nickel diselenite (NiSe2O5) [C2/c], substitutional Ga impurity at the Ni site (Ga_Ni), 1 in every 4 substituted
functional: HISS
calculated maximum gap around the Fermi energy: 3.567 eV
calculated highest occupied to lowest unoccupied eigenvalue gap: 1.099 eV
net spin magnetization integrated over the cell: 1 μ_B
largest atomic spin magnetic moment: 1.802 μ_B

CaMnRuSi2 [I-4m2], substitutional Ga impurity at the Si site (Ga_Si), 1 in every 10 substituted
functional: r2SCAN+rVV10
remark: doubtful: it includes the strain energy of another functional's geometry
substitution energy: 0.82 eV

alpha-tin monoxide, substitutional C impurity at the O site (C_O), 1 in every 16 substituted
functional: r2SCAN
remark: doubtful: the average over energy may be far from the value at the Fermi level itself, and can even change the other way
electronic DOS in a window of about ±0.4 eV centered on the Fermi energy: 0.103 states/eV per atom

LaScPt2Zn [I-4m2], (100) surface, 6.1 Å film
functional: HSE06
calculated E_gap: 0.00 eV

ordered Ta0.5Nb0.5C [P-1], neutral C vacancy (V_C) (site 3 of 5), supercell of 32 atoms
functional: r2SCAN
electronic DOS in a window of about ±0.4 eV centered on the Fermi energy: 0.347 states/eV per atom

Sr4RhAg2 [C2/m], (110) surface, 4.4 Å film
functional: HSE06
calculated E_gap: 0.00 eV

CaAg4P2 [P42/mnm], neutral Ag vacancy (V_Ag), 28-site supercell, all Δμ = 0 relative to the elemental phases
functional: PET-MAD-S 1.6 (machine-learned potential)
defect formation enthalpy ΔH_f: 0.49 eV

Sc2AsPO8 [Amm2]
functional: revTPSS
m_e*: 1.02 m₀

ZrNiCuSi2 [I-4m2], Nb substituting for Zr, 1 in 5
functional: PBEsol
substitution energy: 1.38 eV

Ca2IrO4 [Cmmm], neutral Ir on the Ca site (Ir_Ca), supercell of 28 atoms
functional: r2SCAN
electronic DOS in a window of about ±0.4 eV centered on the Fermi energy: 0.350 states/eV per atom

lithium aluminum selenide (LiAlSe2) [I-42d], substitutional Ge impurity at the Al site (Ge_Al), dopant: Ge, 10%
functional: mTASK
net spin magnetization integrated over the cell: 0.983 μ_B
largest atomic spin magnetic moment: 0.203 μ_B

MnFe8 [I4/mmm]
functional: SOGGA
remark: doubtful: it includes the strain energy of another functional's geometry
ΔE_f: 0.03 eV per atom

(100)-oriented NaAg2Cl3 surface [I4/mmm], 5.8 Å thick film
functional: r2SCAN+D4
ionization potential (IP): 5.56 eV

barium thioaluminate (BaAl2S4) [I422], (100) surface, 15.3 Å thick film
functional: r2SCAN+D4
calculated E_gap: 3.91 eV
observed: bulk BaAl2S4 (cubic, Pa-3): band gap 4.1 eV

(11-20)-oriented ZrFeSb surface [P63mc], 10.8 Å thick film
functional: PBEsol
remark: doubtful
electronic DOS in a window of about ±0.2 eV centered on the Fermi energy: 0.876 states/eV per atom
spin polarisation near the Fermi level: -19.22 %
largest atomic spin magnetic moment: 2.109 μ_B

Mg8Cu5AuGe2 [C2/m]
functional: r2SCAN
average volume per atom: 16.2 A^3/atom

Y2Pt4Ga3Si [P-4m2], substitutional In impurity at the Si site (In_Si), 1 in every 4 substituted
functional: PBEsol
substitution energy: 0.92 eV

V5Ru2 [C2/m], (100) surface, 13.9 Å film
functional: HSE06
remark: doubtful: it includes the strain energy of another functional's geometry
E_surf: 3.49 J/m²

SrBi2O6 [P63/mcm], neutral O vacancy (V_O), 36-site supercell, all Δμ = 0 relative to the elemental phases
functional: HSE06
remark: doubtful: it includes the strain energy of another functional's geometry
defect formation enthalpy ΔH_f: 1.45 eV

SrLa3Al8 [Cm], neutral La interstitial, 36-atom cell, from the pure elements
functional: PBEsol
defect formation enthalpy ΔH_f: 5.05 eV

alpha-silver aluminate, substitutional Cr impurity at the Ag site (Cr_Ag), dopant: Cr, 14.3%
functional: DD-r2SCANH
calculated maximum gap around the Fermi energy: 1.762 eV
calculated highest occupied to lowest unoccupied eigenvalue gap: 1.762 eV
net spin magnetization integrated over the cell: 5 μ_B
largest atomic spin magnetic moment: 3.535 μ_B
observed: undoped AgAlO2 (R-3m): optical gap 3.6 eV (powder, diffuse reflectance)

(001)-oriented YZr5In6 surface [Immm], 13.4 Å thick film
functional: HSE06
vacuum work function: 3.96 eV

calcium diselenite (CaSe2O5) [C2/c], (001) surface, 5.4 Å thick film
functional: HSE06
calculated E_gap: 5.24 eV

CaZr2Pd9 [P4/mmm], neutral Zr vacancy (V_Zr), supercell of 24 atoms
functional: HISS
electronic DOS in a window of about ±0.4 eV centered on the Fermi energy: 0.337 states/eV per atom

(11-20)-oriented BaGeAs surface [P-6m2], 4.6 Å thick film
functional: r2SCAN
E_surf: 0.39 J/m²

(010)-oriented RuRh2Co2Al5 surface [Cm], 4.1 Å thick film
functional: GAM
remark: doubtful: it includes the strain energy of another functional's geometry
E_surf: 2.66 J/m²

(110)-oriented V3W surface [Fm-3m], 10.6 Å thick film
functional: HISS
remark: doubtful: it includes the strain energy of another functional's geometry
E_surf: 3.06 J/m²

LaBiO2Te [I4mm]
functional: PBEsol
θ_D from elastic constants: 246.3 K

WRh2Cu, slab model of the (100) surface, t_film ≈ 8 Å, surface ∥ parent {110}_tet, Ni replacing the outermost Cu
functional: PBEsol
nearest-neighbor distance averaged over all atoms: 2.528 Å
thickness t measured between outermost atomic centres: 5.806 Å
nearest-neighbour distance from a substitution site to the rest of the slab: 2.524 Å

(110)-oriented HoAu2In surface [Fm-3m], 4.9 Å thick film
functional: PBEsol
nearest-neighbor distance averaged over all atoms: 2.898 Å
slab thickness between the outermost nuclei: 2.505 Å
shortest interatomic distance: 2.893 Å

Mg6Zn3HgS2Te8 [Cm]
functional: HSE06
average volume per atom: 30.3 A^3/atom

Fe3CoPt2Ni6 [Pm]
functional: r2SCAN+rVV10
remark: doubtful: it includes the strain energy of another functional's geometry
alloy formation enthalpy from the Pm parent compounds FePtNi2 and FeCoNi2: 9.811 meV per atom